Computed values

Within DFT-r2SCAN, the (11-20) surface of Sm2Cr2Fe15 (R-3m) is found to have a surface energy of 2.0 J/m².

Bi(HSeO3)(SeO3) (Cc) was studied in DFT-r2SCAN, where its electronic permittivity by r2SCAN equals 3.72.

Within DFT-PBEsol, NbCuSi₂ (P4/nmm) is found to have a phonon-limited resistivity at 300 K of 25 μΩ cm.

Within DFT-r2SCAN, Sr2ZnSbP (Cmc21) is found to have a volume of 29 Å³ per atom.

La₂SnTe (C2/c) was studied in Boltzmann equation in r²SCAN+rVV10, where its mean width of the phonons, as a share of their frequency, at 300 K by the Boltzmann equation in r2SCAN equals 0.40 %.

Within r²SCAN+rVV10, the (121) surface of LiScSiO4 (Pnma) is found to have a surface energy of 1.4 J/m².

AlGeO₃ (R3̄) was studied in DFT-r2SCAN, where its calculated band gap equals 1.2 eV.

Mg2PN3 (Cmc21) was studied in strained cells' levels (r²SCAN, without spin-orbit coupling), where its electrons' deformation potential equals 6.0 eV.

The (10-1) surface of AsSe2 (P21) was studied in r²SCAN+rVV10, where its ionization energy equals 5.6 eV.

Within DFT-r2SCAN, wurtzite-stannite Cu₂CdSiS₄ is found to have a lattice thermal conductivity along a at 300 K by the Boltzmann equation in r2SCAN of 4.33 W/(m K), a lattice thermal conductivity along b at 300 K by the Boltzmann equation in r2SCAN of 3.36 W/(m K), a lattice thermal conductivity along c at 300 K by the Boltzmann equation in r2SCAN of 4.34 W/(m K), a free path beyond which half of the heat is carried at 300 K by the Boltzmann equation in r2SCAN of 142.6 nm, a mean lattice thermal conductivity with one isotope of each element at 300 K by the Boltzmann equation in r2SCAN of 4.05 W/(m K) and a share of the heat-carrying phonons' scattering that is by four-phonon collisions at 300 K by the Boltzmann equation in r2SCAN of 14.0 %.

Within Meep, on r²SCAN, La₄IrO₇ (C2/m) is found to have a contrast of the mask's dense lines of 99.8 % and a mask's difference in best focus between two pitches of 14.9 nm.

Within r²SCAN+rVV10, the ZnTiNb₂O₈ (010) surface (C2/c) is found to have a surface energy of 1.0 J/m².

Within DFT-PBEsol, Ir₃S₈ (R3̄) is found to have a density of 7.78 g/cm³, an energy above competing phases of -30 meV/atom and a states at Fermi level of 0.29 per eV per atom.

Li₂Cd₅O₅ (C2/m) was studied in DFT-r2SCAN, where its formation energy equals -1.3 eV per atom.

Within HSE06 with spin-orbit coupling, Ga₂AlN₃ (Imm2) is found to have a spin splitting at the conduction edge in HSE06 of 0.000 meV, a band gap with spin-orbit coupling in HSE06 of 3.78 eV, a spin splitting at the valence edge in HSE06 of 0.000 meV, a linear coefficient of the valence edge's spin splitting in HSE06 of 0.0033 eV Å, a linear coefficient of the conduction edge's spin splitting in HSE06 of 0.00 eV Å and an excess of the least direct gap over the band gap with spin-orbit coupling in HSE06 of 0.00 eV. Measurements on Ga2AlN3 (alloy, P63mc) find a band gap of 4.09 eV (film, photoluminescence peak).

MgZn2Se3 (Imm2) (temperature: 300) was studied in Boltzmann equation in r²SCAN, where its mean lattice thermal conductivity in r2SCAN at 300 K equals 13.59 W/(m K), its lattice thermal conductivity in its worst direction at 300 K by the Boltzmann equation in r2SCAN equals 13.02 W/(m K), its ratio of the best direction's lattice thermal conductivity to the worst's at 300 K by the Boltzmann equation in r2SCAN equals 1.12, its mean width of the phonons, as a share of their frequency, at 300 K by the Boltzmann equation in r2SCAN equals 0.85 % and its share of the lattice thermal conductivity that is tunnelling between modes at 300 K by the Boltzmann equation in r2SCAN equals 0.67 %. In the lab, MgZn2Se3 (alloy, P63mc) shows a thermal conductivity of 2.287 W/(m K) (295 K, photopyroelectric calorimetry).

ordered Ga₀.₅Al₀.₅As₀.₅P₀.₅ (R3m) was studied in perturbation theory (r²SCAN), where its electronic permittivity, as AMSET was given it equals 9.0.

InGaO₃ II (temperature: 300, grain: 20, mass of: In, mass: 42.3) was studied in Boltzmann equation in r²SCAN, with In's mass set to 42.3, where its mean lattice thermal conductivity at 300 K by the Boltzmann equation in r2SCAN, with one element's mass changed equals 24.94 W/(m K), its lattice thermal conductivity in its best direction at 300 K by the Boltzmann equation in r2SCAN, with one element's mass changed equals 26.52 W/(m K), its lattice thermal conductivity in its worst direction at 300 K by the Boltzmann equation in r2SCAN, with one element's mass changed equals 21.77 W/(m K), its ratio of the best direction's lattice thermal conductivity to the worst's at 300 K by the Boltzmann equation in r2SCAN, with one element's mass changed equals 1.22, its mean lattice thermal conductivity with one isotope of each element at 300 K by the Boltzmann equation in r2SCAN, with one element's mass changed equals 25.13 W/(m K) and its mean width of the phonons, as a share of their frequency, at 300 K by the Boltzmann equation in r2SCAN, with one element's mass changed equals 1.41 %.

Within DFT-r2SCAN, MnFe₈ (R3̄) is found to have a volume of 12 Å³ per atom.

CdI2-type titanium ditelluride was studied in Ziman's formula (on r²SCAN's electron-phonon coupling, with PBEsol's spin-orbit correction), where its rise of the phonon-limited resistivity with temperature at 300 K in r2SCAN, with any correction for spin-orbit coupling equals 0.354 % per K.

Within r²SCAN, from the elastic constants, MoSi2-type OsAl₂ is found to have a longitudinal sound speed of a polycrystal of 6.51 km/s, a shear sound speed of a polycrystal of 4.01 km/s and a Debye temperature from the elastic constants of 545 K.

Within r²SCAN+rVV10, a (001) slab of SiSe (silicon monoselenide) (Pnma) is found to have an ionization energy of 5.0 eV.

Within DFT-r2SCAN, Ba₂YbTaO₆ (Fm3̄m) (remark: the magnetic order is undecided) is found to have a magnetic moment of 0.1 μB per atom.

Within DD-r²SCANH with spin-orbit coupling, Ca3MoN4 (Pmn21) is found to have a calculated band gap of 4.3 eV.